Calculated properties

## tin disulfide/phosphorene heterobilayer
r2SCAN+rVV10 with HSE06 band edges results
remark: unreliable, as it has next to no gap
Ec(SnS2) - Ec(phosphorene): -0.934 eV

## Cs3 Ge9 Na1 in P4
r2SCAN results
theoretical bandgap: 1.29 eV

## F-43m gallium arsenide (110) on top of Pa-3 magnesium ditelluride (110)
r2SCAN+rVV10 with HSE06 band edges results
Ev(GaAs) - Ev(MgTe2): 0.742 eV
Ec(GaAs) - Ec(MgTe2): 0.305 eV

## Immm RbO (001) grown on F-43m indium phosphide (110)
r2SCAN+rVV10 results
separation work: 0.360 J/m²
closest atomic contact across the interface: 3.49 angstrom
interfacial dipole: -2.64 eV

## Fm-3m potassium telluride (111) on top of P4_2/ncm gold(I) bromide (001)
r2SCAN+rVV10 with HSE06 band edges results
Ev(K2Te) - Ev(AuBr): 1.03 eV
Ec(K2Te) - Ec(AuBr): 1.31 eV

## Fm-3m barium telluride (100) on top of Pnma germanium monosulfide (001)
r2SCAN+rVV10 with HSE06 band edges results
Ev(BaTe) - Ev(GeS): 0.104 eV
Ec(BaTe) - Ec(GeS): 0.459 eV

## rock-salt TiC in Fm-3m
r2SCAN results
ΔHf: -0.98 eV/atom
experiment: formation enthalpy = -184.1 kJ/mol (298.15 K, oxygen bomb calorimetry)

## P63/mmc Pt2B(0001) on R3c LiTaO3(11-20)
r2SCAN+rVV10 results
remark: this method failed a lab check: work of separation
separation work: 1.23 J/m²

## Cu1 Ga3 Y1 in I4mm, partner: Al(001), face: (0 0 1)
r2SCAN+rVV10 results
r2SCAN+rVV10 work of adhesion Wad with Al(001): 2.72 J/m²
wetting ratio Wad/2γ with Al(001) (r²SCAN+rVV10): 1.11

## B2 Co3 Fe4 in P4/mmm
r2SCAN results
mass per unit volume: 7.88 g/cc
formation energy ΔEcp relative to the most competing phases: 127 meV atom⁻¹
atomization energy per atom: 5.14 eV/atom
DOS at the Fermi level: 0.60 per eV per atom

## Pm-3m Ca3BiN(110) on Fm-3m CaF2(110)
r2SCAN+rVV10 results
separation work: 0.878 J/m²
closest atomic contact across the interface: 2.24 angstrom
interfacial dipole: 0.466 eV

## monolayer GeSe on Re(0001)
r2SCAN+rVV10 results
remark: the sheet didn't stay whole
work per unit area to rigidly separate the interface: 2.45 J/m²
interface distance d: 2.35 angstrom
work function Φ of the contact: 5.04 eV
sheet-induced vacuum level shift: -0.650 eV

## P1 Sc3 in Pnma
r2SCAN results
mass per unit volume: 3.34 g/cc
formation energy ΔEcp relative to the most competing phases: -2 meV atom⁻¹
atomization energy per atom: 4.76 eV/atom
DOS at the Fermi level: 0.53 per eV per atom

## P6_3mc beryllium oxide (10-10) on top of I-42d zinc cyanamide (100)
r2SCAN+rVV10 with HSE06 band edges results
Ev(BeO) - Ev(ZnCN2): -1.16 eV
Ec(BeO) - Ec(ZnCN2): 3.51 eV

## Pm-3m barium zirconate (100) on top of Fd-3m silicon (100)
r2SCAN+rVV10 with HSE06 band edges results
Ev(BaZrO3) - Ev(Si): -3.16 eV
Ec(BaZrO3) - Ec(Si): 0.403 eV

## P6/mmm hafnium diboride (11-20) grown on 4H silicon carbide (11-20)
r2SCAN+rVV10 results
remark: this method failed a lab check: work of separation
separation work: 3.48 J/m²

## Sc3Si5 on BeTe(001)
r2SCAN with HSE06 band edges results
remark: this method failed a lab check: a barrier's change between two contacts on one III–V crystal; this method failed a lab check: a barrier's change between two nitrides or other such compounds on Si or Ge
Schottky barrier to the conduction band: 2.03 eV
Schottky barrier to the valence band: 0.382 eV

## Fm-3m Ar(110) on F-43m ZnS(110)
r2SCAN+rVV10 results
separation work: 0.176 J/m²
closest atomic contact across the interface: 3.21 angstrom
interfacial dipole: -0.416 eV

## baddeleyite-type hafnium oxide (001) covered by niobium (110)
r2SCAN+rVV10 results
interface spacing: 1.47 angstrom

## Pnnm nickel diantimonide (101)/F-43m gallium antimonide (110)
r2SCAN+rVV10 with HSE06 band edges results
remark: this method failed a lab check: a barrier's change between two metals on one substrate
Schottky barrier to the conduction band: 0.551 eV
Schottky barrier to the valence band: 0.0634 eV

## Si1 Ti1 Zr1 in Fmmm
r2SCAN results
cell volume per atom: 17.4 Å3/atom

## Hg4InGa7O16 in R-3m
r2SCAN+rVV10 results
ΔHf: -1.60 eV/atom

## tungsten diselenide/zirconium disulfide heterobilayer
r2SCAN+rVV10 with HSE06 band edges results
Ec(WSe2) - Ec(ZrS2): 1.43 eV

## Fm-3m rubidium fluoride (100) on top of I4_1/amd scandium vanadate (101)
r2SCAN+rVV10 with HSE06 band edges results
Ev(RbF) - Ev(ScVO4): -1.75 eV
Ec(RbF) - Ec(ScVO4): 1.85 eV

## bixbyite-type indium oxide (110) covered by iron (110)
r2SCAN+rVV10 with HSE06 band edges results
Schottky barrier to the conduction band: -0.425 eV

## Te1 Zr3 in Amm2, (001) facet
r2SCAN results
surface energy per unit area: 0.34 J/m²

## P2_1/m Ir4Si5 (100) grown on R-3m RbSmO2 (0001)
r2SCAN+rVV10 results
remark: this method failed a lab check: work of separation
separation work: 0.503 J/m²

## Fm-3m PtIn2(110) on R-3 TiNb3O6(10-11)
r2SCAN+rVV10 results
remark: this method failed a lab check: work of separation
separation work: 0.939 J/m²

## nickel/zirconia interface
r2SCAN results
remark: a learned potential made the glass; this method failed a lab check: effective work function on HfO₂
effective workfunction Φ_eff: 4.30 eV

## Fm-3m SrF2(110) on Cm ScAl3N4(010) [wurtzite (11-20)]
r2SCAN+rVV10 with HSE06 band edges results
Ev(SrF2) - Ev(ScAl3N4): -4.01 eV
Ec(SrF2) - Ec(ScAl3N4): 0.0191 eV

## scandium oxide in R-3c
r2SCAN results
cell volume per atom: 11.7 Å3/atom
experiment: Sc2O3 (Ia-3): volume = 11.80 Å³/atom (diffraction)

## Sr-gehlenite (Sr2Al2SiO7) in P-42_1m
r2SCAN results
theoretical bandgap: 4.97 eV
experiment: optical gap = 5.72 eV (tetragonal, powder, host absorption edge, undoped, diffuse reflectance)